crystal; symmetry; system; measured; functional; result
2H-TaS₂; P6₃/mmc, #194; -3% equibiaxial strain in (0001); unstrained TaS2 (P63/mmc): volume 19.18 Å³/atom (diffraction); LDA; cell volume per atom 17 Å³/atom
InAl2NP2; I-4m2; -; -; mTASK; average electron effective mass 0.16 m₀